Simulation summary

Calculations on half-Heusler TaRuSb with DFT-PBE yield a bulk modulus of 177 GPa. Calculations on MnNiF4 [Cmmm] with PET-OMat-S (machine-learned potential) yield a bulk modulus of 94 GPa. Calculations on NbTaC2 [P4/mmm, #123] with DFT (LDA) yield a bulk modulus of 351 GPa. Calculations on Rh [Fm-3m] with DFT-PBEsol yield a bulk modulus of 297 GPa. Experiment gives it a bulk modulus of 270.4 GPa (measurement temperature between 1 and 300 K). Calculations on Sn2SiGe3 [P3m1] with SevenNet-l3i5 (machine-learned potential) yield a bulk modulus of 54 GPa. With DFT-PBEsol, we obtain for K2SbNbO6 [Pm, #6] (remark: doubtful: it relaxed to a cell whose proportions differ from the given one's by over 8%) a bulk modulus of 153 GPa. Calculations on α-magnesium bismuthide with DFT-PBE yield a bulk modulus of 39 GPa. In experiments on Mg3Bi2 (P-3m1), the bulk modulus is 37 GPa (trigonal CaAl2Si2-type, 300 K, equation of state fit to powder XRD). Calculations on Fe2Co2Pt3 [I4mm, #107] with PET-OMat-S (machine-learned potential) yield a bulk modulus of 192 GPa. Calculations on Cd2SSe [P-4m2, #115] with Stillinger-Weber (force field) yield a bulk modulus of 57 GPa. With Stillinger-Weber (force field), we obtain for CdZn5SeTe5 [P3m1, #156] a bulk modulus of 53 GPa. Calculations on Heusler LiAg2Sn with DFT-PBE yield a bulk modulus of 59 GPa. With GFN1-xTB (tight binding), we obtain for HfSi3C4 [R3m, #160] (remark: doubtful: the cell is unstable against strain in DFT) a bulk modulus of 164 GPa. With DFT-PBE, we obtain for WSiAs [P4/nmm, #129] a bulk modulus of 167 GPa. Calculations on GeSi7C7Sn [P3m1] with MACE-MPA-0 (machine-learned potential) yield a bulk modulus of 160 GPa. With MACE-MPA-0 (machine-learned potential), we obtain for NbHfO4 [Cmmm, #65] a bulk modulus of 210 GPa. With DFT-PBE, we obtain for CdMnTe2 [R3m] (remark: not the ground state) a bulk modulus of 37 GPa. In experiments on Cd0.5Mn0.5Te (alloy, zincblende, F-43m), the bulk modulus is 40 GPa (ultrasonic).